First-principles data

Within r2SCAN, tetragonal ordered Sn1.5Ge0.5C in I-4m2 (remark: doubtful: it includes the strain energy of another functional's geometry) is found to have a formation energy of 0.69 eV per atom.
Within vdW-DF, monoclinic HfWO5 in Cc is found to have a mean electron effective mass of 2.34 electron masses.
Within r2SCAN, MoIrGe2 in P21 (-2.4% biaxial strain in the (001) plane) is found to have a volume of 15.1 Å³ per atom.
tetragonal CdZrO2Br2 in P4mm (at 1 GPa) was studied in r2SCAN+rVV10, where its volume equals 18.4 Å³ per atom.
Within PBEsol, orthorhombic CoNi3Si8 in Cmmm ((001) in-plane biaxial strain of +1%) is found to have a volume of 13.0 Å³ per atom.
Within HSE06@PBE, SnGeSi2O8 in C2 (+2.4% biaxial strain in the (100) plane) is found to have a calculated smallest direct gap of 5.145 eV.
24R-SiC in R3m was studied in PET-MAD-S 1.6 (machine-learned potential), where its volume equals 10.3 Å³ per atom. As measured, it has a volume of 10.37 Å³/atom (24-layer polytype, diffraction).
Within LAK, monoclinic HfNbO4 in C2/m is found to have a mean electron effective mass of 1.54 electron masses.
orthorhombic NbRuCoAg in Pmmm was studied in PBEsol, where its density of states within about 0.2 eV of the Fermi level equals 0.663 states/eV per atom, its mean Fermi velocity equals 2.821 10⁵ m/s, its spin polarisation near the Fermi level equals -63.97 % and its largest spin moment on one atom equals 0.782 μB.
tetragonal TlNb4O5F in P4/mmm was studied in SevenNet-l3i5 (machine-learned potential) (remark: without LO-TO splitting), where its highest zone-center phonon frequency equals 513 cm⁻¹.
monoclinic WGeSiO6 in P2 was studied in SevenNet-0 (machine-learned potential), where its lowest optical phonon at the zone centre (negative if imaginary) equals -88.00 cm⁻¹.
Re3Co5 in Pmm2 (-2.4% biaxial strain in the (010) plane) was studied in PBEsol (remark: doubtful), where its energy relative to the unstrained cell equals 27.64 meV/atom.
trigonal IrCoPdSi6 in P3m1 (at 4.5 GPa) was studied in PBE, where its calculated band gap equals 0.00 eV.
monoclinic Cd2SO4 in P2/c was studied in revPBE, where its mean electron effective mass equals 0.36 electron masses.
tetragonal NaZnP in P4/nmm (uniaxial strain ∥ [001]: -3%) was studied in PET-OMAD-S (machine-learned potential), where its volume equals 18.1 Å³ per atom.
InGaAs2 in R3m (-3% biaxial strain in the (0001) plane) was studied in PBE, where its strain normal to the (0001) plane equals 1.579 %.